First-principles data

orthorhombic B3Sb2As (100) surface (space group Imm2, #44), 7.2-Å-thick slab by SCAN -> electron affinity (EA) 4.60 eV
cubic cobalt (space group Fm-3m, #225) by MEAM (force field) -> V/N 11.1 Å^3/atom; vs experimental value: volume 11.13 Å³/atom (291 K, diffraction)
hexagonal Ru-Ir compound RuIr (11-20) surface (space group P-6m2, #187), 9.6-Å-thick slab by DFT (LDA) -> computed E_gap 0.00 eV
tetragonal LaSi2TaO8 (100) surface (space group I-4m2, #119), 3.4-Å-thick slab by DFT-PBEsol -> electron affinity (EA) 4.86 eV
monoclinic GeC5Si2 (010) surface (space group Cm, #8), 6.0-Å-thick slab by DFT-r2SCAN -> ionisation energy 5.29 eV
monoclinic ordered TiSi0.5Ge0.5 (100) surface (space group C2/m, #12), 4.3-Å-thick slab by DFT-r2SCAN -> mean density of states in a window of roughly ±0.2 eV centred on EF 0.431 states/eV per atom
Al (space group Fm-3m), neutral Al vacancy, 36-atom cell by AM05 -> mean density of states in a window of roughly ±0.4 eV centred on EF 0.413 states/eV per atom
rhombohedral ordered Ge0.2Si0.8 (space group R3m, #160), neutral antisite silicon on the germanium sublattice (site 2 of 2), in the silicon-rich limit, using a cell of 40 atoms by DFT-PBEsol (remark: doubtful) -> ΔEf 0.03 eV
orthorhombic zinc silicon nitride (100) surface, 5.2-Å-thick slab by DFT-PBE (remark: doubtful: it includes the strain energy of another functional's geometry) -> surface formation energy 1.69 J m⁻²
orthorhombic Ti-Pd compound Ti2Pd3 (001) surface (space group Cmcm, #63), 4.6-Å-thick slab by DFT-PBE (remark: doubtful: it includes the strain energy of another functional's geometry) -> surface formation energy 1.60 J m⁻²
Y2Sc2AlPN4 (space group Imm2), (010) surface, 9.1 Å film by DFT-PBE -> work function 2.68 eV
hexagonal manganese niobium carbide MnNbC2 (10-10) surface (space group P6_3/mmc, #194), 7.3-Å-thick slab by DFT-PBEsol (remark: doubtful) -> mean density of states in a window of roughly ±0.2 eV centred on EF 0.588 states/eV per atom
TiSiO4 (space group P2), Sb substituting for Ti (site 2 of 2), 1 in 6 by DFT-r2SCAN -> M_tot per cell 1 μB, maximum spin magnetic moment on a single atom 0.162 μB
monoclinic ordered Sn0.375Si0.375Ge0.25 (space group Cm, #8) by DFT-r2SCAN -> mean Ge–neighbor distance (4 nearest neighbors) 2.518 Å, mean Si–neighbor distance (4 nearest neighbors) 2.535 Å
zirconium disulfide, neutral antisite sulfur on the zirconium sublattice in a sheet, biaxial strain ε∥ = -0.75%, cell size 36 atoms by DFT-r2SCAN (remark: doubtful) -> electron affinity (EA) 5.20 eV
trigonal Zn6S4SeTe (space group P3m1, #156), neutral sulfur vacancy defect (site 2 of 4), supercell size: 36 atoms by PBE+D3(BJ) -> computed largest energy gap near the Fermi level 0.539 eV, computed energy separation between the highest filled and lowest empty states 0.539 eV
trigonal MoSeTe (space group P-3m1, #164), ultrathin sheet, 3L by PBE+SOC -> computed minimum direct energy gap 1.164 eV
w-boron nitride (10-10) surface, 6.6-Å-thick slab by revPBE (remark: doubtful: it includes the strain energy of another functional's geometry) -> surface formation energy -0.92 J m⁻²
O1-nickel dioxide, ultrathin sheet, 3L by HSE03 -> computed minimum direct energy gap 2.551 eV
ScTaO4 (space group Cmc21) by DFT-PBEsol (remark: doubtful) -> electron effective mass 2.02 m_e
rhombohedral lithium niobium bismuth oxide Li2NbBiO6 (space group R-3, #148), tungsten substituting for niobium, 1-in-4 replacement by DFT-PBE -> lattice parameter a 5.268 Å, cell length c 14.57 Å, doped-site bond distance d_avg, averaged over the 6 nearest neighbours 1.939 Å, volumetric strain based on volume per atom 0.828 %
β1-Cu3Al (110) surface (space group Fm-3m, #225), 8.3-Å-thick slab by PET-MAD-S 1.6 (machine-learned potential) -> surface formation energy 1.63 J m⁻²
3R-MoSe2 (space group R3m), sheet, 2 layers by PET-OMAD-S+D3(BJ) (machine-learned potential) -> cleaving energy 0.90 J m⁻²
Fe (space group Fm-3m), (001) surface, 8.5 Å film by DFT-PBEsol (remark: doubtful) -> surface formation energy 3.88 J m⁻²; vs experimental value: Fe (phase not stated): mean surface energy 1.915 J/m² (at high temperature, in vacuum or inert gas, zero creep)
w-aluminum nitride (10-10) surface, 10.8-Å-thick slab by DFT (LDA) -> electron affinity (EA) 3.27 eV; vs experimental value: AlN (wurtzite, P63mc): electron affinity 1.9 eV (298 K)
monoclinic tantalum molybdenum sulfide TaMoS4 (space group C2/m, #12), ultrathin sheet, 1-layer slab by PBE+D3(BJ) -> cleaving energy 0.55 J m⁻²
trigonal titanium platinum selenide TiPtSe4 (space group P-3m1, #164), antimony substituting for platinum, 1-in-6 replacement by r2SCAN+D3(BJ)-ATM (remark: doubtful: the average over energy may be far from the value at the Fermi level itself, and can even change the other way) -> mean density of states in a window of roughly ±0.4 eV centred on EF 0.272 states/eV per atom
Si6CGe5 (space group P3m1), neutral Ge vacancy (site 4 of 5), 36-atom cell by DFT-PBE -> average outward breathing displacement of the defect's nearest neighbours -0.661 Å, displacement d_max of the most displaced host atom 2.469 Å
Pd-Au compound PdAu, (11-20)-cut slab, approx. thickness: 8 Å, orientation: {110} (parent cubic basis), substitution: Pt for outermost Pd by DFT-r2SCAN -> work function 5.25 eV
L12 FeCu3 by DFT-r2SCAN (remark: not the ground state; doubtful) -> mean density of states in a window of roughly ±0.4 eV centred on EF 0.976 states/eV per atom, DOS spin polarization near EF -71.94 %
monoclinic ordered Ge0.75Si0.25O2 (space group P2/m, #10), indium substituting for silicon, 1-in-4 replacement by r2SCANh (remark: doubtful: the moment doesn't fit the electron count, so bands are partly filled on this k-mesh) -> computed largest energy gap near the Fermi level 2.767 eV, computed energy separation between the highest filled and lowest empty states 0.000 eV, M_tot per cell 0.750 μB, maximum spin magnetic moment on a single atom 0.083 μB
orthorhombic Hf2Te2HF3 (space group Fmmm, #69) by DFT-PBEsol -> enthalpy of formation -1.85 eV per atom